First-principles data

A slab cut parallel to the (10-10) plane of Sn2AuCo3 (~11 Å thick, indexed on the ordered crystal's axes, outermost Sn replaced by In) was studied in hybrid DFT (HSE06), where its D(E) averaged from about 0.2 eV below to about 0.2 eV above E_F equals 0.263 states/eV per atom, its spin polarization near the Fermi level equals 1.55 % and its maximum local spin moment equals 1.968 μ_B.

A (10-10) slab of Co3Zr2Hf [P-3m1] (thickness t = 7.7 Å) was studied in DFT-PBEsol, where its WF equals 3.80 eV.

A (110) slab of Cu4Au [I4/m] (thickness t = 8.3 Å) was studied in r²SCAN+SOC (remark: doubtful), where its D(E) averaged from about 0.2 eV below to about 0.2 eV above E_F equals 0.335 states/eV per atom.

Within DFT (r2SCAN), NiPd3Ca2As4 [P-4m2] is found to have a D(E) averaged from about 0.4 eV below to about 0.4 eV above E_F of 0.487 states/eV per atom.

Within hybrid DFT (HSE06), the (110) surface of In5Sn6 [C2/m] (10.8 Å film) (remark: doubtful: it includes the strain energy of another functional's geometry) is found to have a γ_surf of 0.34 J m-2.

Within DFT-PBEsol, a (10-11) slab of Co3Fe2 [R-3m] (thickness t = 4.2 Å) (remark: not the ground state) is found to have a D(E) averaged from about 0.2 eV below to about 0.2 eV above E_F of 1.051 states/eV per atom, a spin polarization near the Fermi level of -63.92 % and a maximum local spin moment of 2.731 μ_B.

Within PET-OMat-S (machine-learned potential), nickel replacing tantalum in CoTa2 [I4/mcm] (sublattice concentration 1/16) is found to have a substitution energy E_sub of 0.57 eV.

A (010) slab of In2Pt5 [Cccm] (thickness t = 12.2 Å) was studied in DFT (r2SCAN), where its γ_surf equals 1.74 J m-2.

Within DFT-PBEsol, AuMnLa2N [P4/mmm] is found to have a compression modulus of 106 GPa.

A neutral platinum antisite on the calcium site in PtCa2O4 [Pbam] (28 atoms per supercell, pure elements as reference) was studied in r²SCAN+D3(BJ), where its energy of formation equals 6.89 eV.

A (001) slab of CoAsTe [P2_13] (thickness t = 11.8 Å) was studied in DFT-PBEsol, where its EA equals 4.59 eV.

A neutral missing phosphorus atom (site 1 of 4) in Al2InP3 [R3] (cell size N_atoms = 48) was studied in DFT-PBEsol, where its net μ_spin per cell equals 1 μ_B and its maximum local spin moment equals 0.072 μ_B.

Within DFT (r2SCAN), a (101) slab of Bi2IrSc4 [I4/mcm] (thickness t = 12.3 Å) is found to have a γ_surf of 1.18 J m-2.

A (001) slab of Sc3GeS2 [Immm] (thickness t = 11.2 Å) was studied in DFT-PBEsol, where its WF equals 2.83 eV.

GaAl3AsP2Bi [Cm] was studied in DFT-PBEsol, where its Hill-averaged shear modulus G_H equals 36.07 GPa, its Hill-averaged Young's modulus equals 91.95 GPa, its highest Γ-point phonon frequency of the simulation cell equals 393.0 cm⁻¹, its energy relative to the composition-weighted average of GaAl3P3Bi and GaAl3As3Bi in their R3m forms equals 2.427 meV/atom, its Poisson's ratio (Hill) equals 0.275 and its longitudinal wave speed c_L in a polycrystal equals 5.140 km s⁻¹.

A (110) slab of AlCuCoTa [P4mm] (thickness t = 9.9 Å) was studied in DFT (LDA), where its WF equals 4.64 eV.

A (110) slab of MgGeN2 [I-42d] (thickness t = 8.3 Å) was studied in hybrid DFT (HSE06), where its theoretical energy gap equals 3.07 eV. In experiments on MgGeN2 (Pna21), the band gap is 4.28 eV (film, optical transmittance).

NiPdPtFe [I-4m2] was studied in PET-OMat-S (machine-learned potential), where its Hill-averaged shear modulus G_H equals 99.78 GPa, its Hill-averaged Young's modulus equals 246.4 GPa, its elastic stiffness constant C11 equals 237.6 GPa, its elastic stiffness constant C12 equals 103.8 GPa, its elastic stiffness constant C13 equals 117.5 GPa and its elastic stiffness constant C33 equals 241.7 GPa.

A neutral missing phosphorus atom in Y4AsPSe2 [P2/m] (32 atoms per supercell, pure elements as reference) was studied in r²SCAN+SOC (remark: doubtful: it includes the strain energy of another functional's geometry), where its energy of formation equals 4.61 eV.

A 2D sheet of V2PdTe6 [C2/m] (2-layer slab) was studied in HSE06+D3(BJ), where its theoretical energy gap equals 0.00 eV.

Within DFT-PBEsol, vanadium replacing iridium in IrNb3 [Pm-3n] (sublattice concentration 1/8) is found to have a D(E) averaged from about 0.4 eV below to about 0.4 eV above E_F of 0.779 states/eV per atom.

Within DFT (r2SCAN), a (10-10) slab of Au5Y3 [P-62m] (thickness t = 18.9 Å) is found to have a mean nearest-neighbour (NN) spacing of 2.899 angstrom, an extent of the slab's atomic coordinates along the surface normal of 17.36 angstrom and a minimum nearest-neighbour distance of 2.810 angstrom.

A (010) slab of W4VSi10 [Fmmm] (thickness t = 7.8 Å) was studied in DFT (r2SCAN), where its mean nearest-neighbour (NN) spacing equals 2.518 angstrom, its extent of the slab's atomic coordinates along the surface normal equals 6.342 angstrom and its minimum nearest-neighbour distance equals 2.448 angstrom.

Within hybrid DFT (HSE06), a (0001) slab of ZnAu4 [R-3m] (thickness t = 11.4 Å) is found to have a D(E) averaged from about 0.2 eV below to about 0.2 eV above E_F of 0.229 states/eV per atom.